Computed values

r2SCAN gives Tc2RuAl2B2 [Cmmm] a V/N of 11.3 Å^3/atom.
r2SCAN gives LiZn2F5 [C2/c] a V/N of 11.0 Å^3/atom.
r2SCAN gives LiCu2Si [Fm-3m] a V/N of 11.6 Å^3/atom. In the lab, it shows a volume of 12.04 Å³/atom (diffraction).
r2SCAN gives Co3(BO3)2 [Pnnm] a V/N of 9.4 Å^3/atom. When it is measured, the volume is 9.49 Å³/atom (diffraction).
r2SCAN gives Sr3Au2 [R-3] a V/N of 33.2 Å^3/atom. In experiments on it, the volume is 32.59 Å³/atom (diffraction).
rev-vdW-DF2 gives ZrGeTe [P4/nmm] a V/N of 21.7 Å^3/atom. In the lab, it shows a volume of 21.42 Å³/atom (diffraction).
r2SCAN gives Tm4Mn4Sn7 [I4/mmm] a V/N of 22.1 Å^3/atom. When it is measured, the volume is 21.54 Å³/atom (diffraction).
r2SCAN gives Co2SiO4 [Pnma] a V/N of 10.4 Å^3/atom. Experimentally, it has a volume of 10.56 Å³/atom (diffraction).
r2SCAN predicts that CaMgZnAs2 [P3m1] has a V/N of 22.0 Å^3/atom.
PBE0 predicts that BaY2Si3O10 [P2_1/m] has a V/N of 13.6 Å^3/atom. When it is measured, the volume is 13.51 Å³/atom (293 K, diffraction).
r2SCAN+rVV10 predicts that AlAsO3 [R-3] has a V/N of 12.3 Å^3/atom.
r2SCAN predicts that AgAlCl4 [I-4] has a V/N of 28.5 Å^3/atom.